| crystal | space group | system | experiment | method | remark | volume [A^3/atom] |
|---|---|---|---|---|---|---|
| Pb1 Si5 Sn2 | #111 | - | - | PBEsol | - | 26 |
| Li1 S3 V1 | #8 | - | - | PBEsol | - | 21 |
| MgY3O | Pm-3m | - | - | HSE06 | - | 23 |
| Br2 Sn1 | #12 | uniaxial strain ∥ [100]: -0.75% | - | rVV10 | - | 32 |
| TaNbInC | P-3m1 | - | - | MS-PBEl | - | 16 |
| Mn4 Pd3 Pt1 | #139 | - | - | SevenNet-0 (machine-learned potential) | doubtful: it relaxed to a cell whose proportions differ from the given one's by over 8% | 15 |
| Al1 As2 In2 N1 | #119 | - | - | PET-OMAD-S (machine-learned potential) | - | 22 |
| CdZnS2 | P-4m2 | at 0.5 GPa | - | rVV10+U | - | 23 |
| Ga2 P3 Sc1 Zr6 | #12 | - | - | r2SCAN | - | 20 |
| stannite Cu₂ZnSiTe₄ | - | uniaxial strain ∥ [110]: -1.5% | - | PBEsol | - | 26 |
| La2CdSi | Fm-3m | - | - | MACE-MPA-0 (machine-learned potential) | - | 28 |
| NaCl-type GaP | - | - | GaP (F-43m): volume 20.24 Å³/atom (diffraction) | SG4 | - | 16 |
| Ba1 Ge1 P1 Ru2 | #107 | - | - | HISS+SOC | - | 20 |
| Bi1 F4 K1 | #141 | - | - | HSE06 | - | 16 |
| SnGe | P3m1 | - | - | HSE06 | - | 29 |
| Br1 Cs2 Hf1 I5 | #107 | - | - | r2SCAN | - | 44 |
| I3 In1 Sn1 | #12 | - | - | PBEsol | - | 39 |
| Pb5 S2 Sn1 Te4 | #8 | - | - | PET-OMAD-S (machine-learned potential) | - | 30 |
| K1 Li2 Sb1 | #225 | - | - | LDA | - | 21 |
| Co1 Cu2 In2 | #156 | under 8 GPa | - | r2SCAN | doubtful | 15 |
| K2ZnCl4 | I4/mmm | - | K2ZnCl4 (Pna21): volume 28.60 Å³/atom (diffraction) | BEEF-vdW | - | 28 |
| Al3 Cu1 Ni2 | #65 | - | - | PBEsol | - | 12 |
| W2Ru2CN | Pm | - | - | r2SCAN | - | 12 |
| Ag1 Ge1 P1 | #160 | - | - | PBEsol | - | 19 |
| wurtzite CdS | P63mc | - | volume 25.12 Å³/atom (diffraction) | PBEsol | - | 25 |
| Sc2NbSi2 | P4/mbm | - | - | SevenNet-l3i5 (machine-learned potential) | - | 18 |
| MoRu2Ni | P-6m2 | - | - | WC | - | 13 |
| Pd2 Sr1 Zr1 | #123 | -1.5% biaxial strain parallel to (001) | - | rMS-RPBEl | - | 22 |
| A15 Nb₃Si | - | - | Nb3Si (Pm-3m): volume 18.79 Å³/atom (diffraction) | PBEsol | - | 16 |
| Ba2 Ir1 O4 | #139 | -0.5% biaxial strain parallel to (110) | - | HSE06 | - | 15 |
| Ge2SnSi5 | Cm | - | - | GFN1-xTB (tight binding) | - | 25 |
| Al1 As2 In2 Sb1 | #156 | - | - | r2SCAN | - | 29 |